compound  space group  case  functional  calculated smallest valence-to-conduction band gap at the same k-point [eV]  lab value
hexagonal cadmium telluride  -  -1.5% strain along [0001], no Poisson relaxation  GLLB-SC  1.359  CdTe (P63mc): band gap 1.47 eV (film, UV-Vis absorption)
ordered Hf0.5Zr0.5O2  Pban, orthorhombic  -  HSE06@PBE  6.339  -
Ba2ZrTiO6  Fm-3m  at 10 GPa  DFT-PBE  2.412  -
rock-salt PbTe  Fm-3m  +2% uniaxial strain along [001], other dimensions held  GW (G0W0 from PBE)  1.169  unstrained PbTe (rocksalt, Fm-3m): smallest direct gap 0.32 eV (300 K, direct)
rhombohedral gallium fluoride  -  -  DFT-r2SCAN  6.119  band gap 9.6 eV (rhombohedral)
HfSnO4  P-4m2, tetragonal  -  DFT-HSE06  3.402  -
ordered ZnS0.5Te0.5  R3m, rhombohedral  uniaxial strain ε = +2.25% along [0001]  DFT-HSE06  1.118  -
anatase hafnium oxide  -  -  revPBE  4.813  HfO2 (monoclinic, P21/c): smallest direct gap 5.61 eV (powder, 300 K, diffuse reflectance)